Compound & Space group & Case & Functional & Remark & Result & measured \\
\hline
GaAl(H2S)BrCl5·H2O & P1 & - & r2SCAN & - & bulk modulus B_0 5 GPa & - \\
ZnGaGeN3 & C2221 & - & r2SCAN & - & theoretical bandgap 1.95 eV & ZnGaGeN3 (alloy, P63mc): band gap 3.03 eV (diffuse reflectance) \\
YSiS₃ & R-3, No. 148 & - & r2SCAN & - & mass density 2.86 g/cm^3; energy above the convex hull of competing phases 65 meV per atom; crystal binding energy relative to isolated atoms 5.02 eV/atom & - \\
MgTiSb₂F₁₂ & P3, No. 143 & - & r2SCAN+rVV10 & - & mass density 3.99 g/cm^3; energy above the convex hull of competing phases 47 meV per atom; crystal binding energy relative to isolated atoms 4.54 eV/atom & - \\
Rb₅HoO₄ & Pmmn, No. 59 & - & r2SCAN+rVV10 & - & shear modulus μ 6 GPa; Young's modulus of elasticity 18 GPa & - \\
CdZn₂TeIBr₃ & Imm2, No. 44 & - & r2SCAN & - & optical permittivity ε_opt 4.13; min ω_opt(Γ) 16 cm⁻¹; wavenumber of the highest vibrational mode at the Brillouin zone center with TO–LO splitting 215 cm⁻¹ & - \\
ReMn₂CuSi₅ & Imm2, No. 44 & gap: own, wavelength: 365, period: 100, width: 30, height: 150 & r2SCAN, with independent particles & - & n_film(365 nm) 4.52; film extinction coefficient at 365 nm 2.27 & - \\
CdZnTeSe & R3m, No. 160 & - & r2SCAN+rVV10 & - & formation energy -0.64 eV/atom & - \\
Sb2Te2I & I4/mmm & - & optB86b-vdW & - & magnetic moment 0.00 Bohr magnetons per atom & - \\
Zn₂GeSiN₄ & I-4, No. 82 & - & HSE06 & - & theoretical bandgap 4.00 eV & - \\
CaBeAsP & P21/m & wavelength: 248 & HSE06 & - & HSE06 refractive index at 248 nm 3.47; HSE06 birefringence at 248 nm 0.171 & - \\
CsKLiBiO₃ & P2₁/m, No. 11 & - & r2SCAN & - & magnetic moment 0.00 Bohr magnetons per atom & - \\
K₂ThCl₆ & Cmcm, No. 63 & no spin & r2SCAN+rVV10 & - & average volume per atom 27.4 Å3/atom & - \\
KMo₂O₄ & P-1, No. 2 & temperature: 900, bands: hse06, carriers: electrons, doping: 19 & strained cells' levels (r2SCAN, without spin-orbit coupling) & - & deformation potential constant E_1 for electrons 1.8 eV & - \\
CdTe₂ & Pbca, No. 61 & temperature: 600, bands: hse06, carriers: electrons, doping: 19 & AMSET without the carriers' screening of phonons (r2SCAN's bands fitted to HSE06's, with spin-orbit coupling) & - & AMSET electron drift mobility at T = 600 K 19 cm2/V·s; AMSET-calculated n-type mobility at 600 K along the axis with the second-highest mobility 18 cm2/V·s; fraction of electron scattering due to polar phonons in the pure crystal at 600 K 93 %; electron POP scattering rate at 600 K (undoped crystal) 147.4 per ps; AMSET carrier mobility at an n-type doping level of 10¹⁹ cm⁻³ and T = 600 K 18 cm2/V·s; n-type electrical conductivity from AMSET at a carrier density of 10¹⁹ cm⁻³ and T = 600 K 28 S/cm & - \\
Al₂TeO₆ & Pbcn, No. 60 & - & r2SCAN with the gap of HSE06, with independent particles & - & max. principal optical refractive index extrapolated to zero photon energy 1.88; effective single-oscillator energy 11.4 eV & - \\
Be₂PN₃ & Imm2, No. 44 & - & HSE06 & - & magnetic moment 0.00 Bohr magnetons per atom & - \\
CaCo₂O₄ & Pmmn, No. 59 & - & r2SCAN+U & - & bulk modulus B_0 164 GPa & - \\
Pb₇TiO₁₆ & P-1, No. 2 & temperature: 300 & Boltzmann equation in PET-MAD, on a structure that the potential relaxed and DFT didn't & - & average κ_L at room temperature (MLIP, BTE) 4.16 W m-1 K-1; lattice thermal conductivity (LTC) along the highest-LTC direction, MLFF-based BTE, 300 K 4.57 W m-1 K-1; phonon thermal conductivity κ_ph in the direction where it is lowest, from the Boltzmann equation with an ML potential at room temperature 3.60 W m-1 K-1; κ_ph anisotropy ratio (max/min, 300 K, MLFF + BTE) 1.27; isotropic average of κ_l at room temperature in the absence of isotopic disorder (MLFF-based Boltzmann transport calculation) 4.17 W m-1 K-1; average phonon broadening relative to mode frequency at room temperature from the BTE with a machine-learning force field 2.07 % & - \\
BeGaBO4 & I212121 & (101) surface & r2SCAN & - & E_surf 0.67 J/m² & - \\
Sr₂AlRhO₆ & P6₃/mmc, No. 194 & - & r2SCAN & - & maximum magnetic moment on an individual atom 0.81 μ_B; magnetisation μ_0M 0.20 T; spin polarization ratio at the Fermi energy (absolute value) 100 %; energy by which FM order is favored over the best competing order 11 meV per magnetic atom & - \\
Ba7Sr2Al6O18 & Pnnm & - & r2SCAN & - & magnetic moment 0.00 Bohr magnetons per atom & - \\
Tm₄HfN₅ & I4/m, No. 87 & - & r2SCAN & - & room-temperature resistivity 17.0 μΩ-cm & - \\
AlSi₄C₄N & R3m, No. 160 & (0001) facet & r2SCAN & may be polar & E_surf 3.87 J/m² & - \\
Cd₂GaAsS₂ & Pmn2₁, No. 31 & - & HSE06 & - & theoretical minimum direct energy gap 1.43 eV; theoretical band gap including spin-orbit coupling 1.41 eV & - \\
BaPb₁₄Ti₁₆SnO₄₈ & P4mm, No. 99 & - & r2SCAN & - & bulk modulus B_0 72 GPa & - \\
Zr₃Co₃CuSnBi₂ & P3m1, No. 156 & - & r2SCAN+rVV10 & - & magnetic moment 0.00 Bohr magnetons per atom & - \\
rutile-type ruthenium dioxide & - & - & r2SCAN & - & formation energy -1.21 eV/atom & formation enthalpy -72.8 kcal/mol, or -1.05 eV/atom (298 K) \\
Na₂CaMg₃Al₂S₈ & P1, No. 1 & - & r2SCANh & - & magnetic moment 0.00 Bohr magnetons per atom & - \\
stannite Cu2CdSiTe4 & I-42m & temperature: 300 & r2SCAN & - & maximum directional lattice thermal conductivity at room temperature from the Boltzmann transport equation with r2SCAN 5.19 W m-1 K-1; average LTC at room temperature excluding isotope scattering, from r2SCAN Boltzmann transport calculations 4.95 W m-1 K-1; four-phonon (4ph) share of scattering among the phonons responsible for heat transport at room temperature from the Peierls–Boltzmann equation in r2SCAN 16.3 %; thermal-conductivity-weighted median phonon mean free path at room temperature from r2SCAN BTE calculations 111.3 nm; aa component of the lattice thermal conductivity tensor at room temperature (BTE with r2SCAN force constants) 5.19 W m-1 K-1; κ_L along b at room temperature (r2SCAN, phonon BTE) 5.19 W m-1 K-1 & - \\
Y₂Sc₄SiS₅ & C2/m, No. 12 & - & r2SCAN & - & average volume per atom 19.5 Å3/atom & - \\
lithium lutetium fluoride & I4₁/amd, No. 141 & - & r2SCAN & - & shear modulus μ 32 GPa; Young's modulus of elasticity 86 GPa & - \\